| crystal | space group | system | expt. | method | remark | result |
|---|---|---|---|---|---|---|
| NaAlAsH | P63mc | - | - | PET-OMat-S (machine-learned potential) | - | lowest optical phonon at the zone centre (negative if imaginary) 53.08 cm⁻¹ |
| K4H2O2BrCl | Pm | - | - | EV93 | - | mean electronic relative permittivity 2.301; long-wavelength refractive index (mean over directions) 1.517 |
| Ca2ZnO3 | Cc | - | - | DFT (r2SCAN) | - | electron effective mass 0.41 electron masses |
| TaNbMo3 | R3m | - | - | LAK | - | volume 17.3 Å³ per atom |
| Y2Zn2NiPtGe4 | C222 | - | - | DFT (PBEsol) | - | longitudinal speed of sound in a polycrystal 4.747 km/s; transverse speed of sound in a polycrystal 2.523 km/s; elastic Debye temperature 326.4 K |
| VNIBr3 | P-1 | - | - | HSE06+D3(BJ) | - | computed smallest direct gap 2.126 eV; hole mass (harmonic mean over directions) 1.281 m_e |
| LaScTa2O8 | C2 | -1% (100) biaxial strain | - | evGW0@PBEsol | - | computed smallest direct gap 6.072 eV |
| HfTiPd4Al2 | P-6m2 | - | - | hybrid DFT (HSE06) | - | computed band gap 0.00 eV |
| D1a TiCu4 | - | - | TiCu4 (Pnma): formation enthalpy -27.65 kJ/mol (calorimetry) | DFT (r2SCAN) | - | formation energy -0.09 eV per atom |
| AgAlSe2O8 | C2/m | - | - | DFT (PBEsol) | - | electron effective mass 0.46 electron masses |
| AgC2Se2O6F6 | P-1 | - | - | r²SCAN+D3(BJ) | - | density 3.272 g/cm³; mean distance to the nearest neighbour 1.517 Å; lattice constant a 5.063 Å; lattice constant b 5.177 Å; lattice constant c 11.21 Å; mean distance from Se to its 3 nearest neighbours 1.636 Å |
| NiCuIn | Imma | - | - | DFT (r2SCAN) | - | formation energy 0.02 eV per atom |
| ZrTiV2Si2 | P4mm | - | - | vdW-DF-cx | - | density of states within about 0.2 eV of the Fermi level 0.513 states/eV per atom |
| Na2LiRhCl6 | R3 | +1.6% axial strain in the [0001] direction | - | DD-r²SCANH | - | computed band gap 5.67 eV |
| Ba2BiTaO6 | R-3 | external pressure of 20 GPa | - | DFT (r2SCAN) | without LO-TO splitting | highest zone-center phonon 875 cm⁻¹ |
| hexagonal Pd2Ge | P-62m | -3% (0001) biaxial strain | - | hybrid DFT (HSE06) | - | computed band gap 0.00 eV |
| SrB2PtO6 | R-3 | - | - | DFT (r2SCAN) | without LO-TO splitting | highest zone-center phonon 1277 cm⁻¹ |
| Sn3Pb3Si2 | P3m1 | - | - | SCAN+rVV10 | - | volume 32.3 Å³ per atom |
| Cu3In3SiSe8 | P-4 | - | - | WC | doubtful: it includes the strain energy of another functional's geometry | formation energy -0.40 eV per atom |
| WC-type NbN | - | -1% (10-10) biaxial strain | unstrained NbN (P-6m2): volume 10.44 Å³/atom (diffraction) | PET-OMat-S (machine-learned potential) | - | volume 11.0 Å³ per atom |
| ScNi4Au | F-43m | +3.6% axial strain in the [111] direction | - | PET-MAD-S 1.6 (machine-learned potential) | - | energy relative to the unstrained cell 10.43 meV/atom; uniaxial stress, positive in tension 7.138 GPa |
| Zr2In | I4/mmm | - | - | SG4 | without LO-TO splitting | highest zone-center phonon 177 cm⁻¹ |
| ordered Zr0.25Ti0.75Sb0.5P0.5 | P3m1 | - | - | MS-B86bl | - | density of states within about 0.2 eV of the Fermi level 0.313 states/eV per atom |
| Cu3S2 | R32 | on the lattice of Pd3S2 | - | r²SCAN-L | - | density of states within about 0.2 eV of the Fermi level 1.102 states/eV per atom |
| Li3Au | Fm-3m | - | - | RPA@r²SCAN | - | formation energy -0.34 eV per atom |
| GaBP2 | P3m1 | +2% axial strain in the [1-100] direction | - | PET-OMAD-S (machine-learned potential) | - | energy relative to the unstrained cell 2.871 meV/atom; uniaxial stress, positive in tension 3.009 GPa |
| Ge3Si | P-4m2 | +1.5% uniaxial strain along [001] | - | DFT (PBEsol) | - | energy relative to the unstrained cell 1.552 meV/atom; uniaxial stress, positive in tension 1.528 GPa |
| NaAg3SiSe4 | P-43m | on the lattice of NaAg3TiSe4 | - | DFT (r2SCAN) | without LO-TO splitting | highest zone-center phonon 359 cm⁻¹ |
| PdPtNi2 | P4/mmm | - | - | hybrid DFT (HSE06) | - | lowest optical phonon at the zone centre (negative if imaginary) 129.1 cm⁻¹ |
| Hf2Ta2CN3 | P4mm | - | - | PET-OMat-S (machine-learned potential) | - | bulk modulus 272 GPa |
| Ag2AsS3 | Imm2 | -1.5% (100) biaxial strain | - | optB88-vdW | doubtful: the average over energy may be far from the value at the Fermi level itself, and can even change the other way | density of states within about 0.2 eV of the Fermi level 0.619 states/eV per atom |
| WN2 | Fd-3m | - | WN2 (hexagonal): density 7700 kg/m³, or 7.7 g/cm³ | DFT (r2SCAN) | - | lattice constant a 8.504 Å; density 4.577 g/cm³; mean distance to the nearest neighbour 1.841 Å |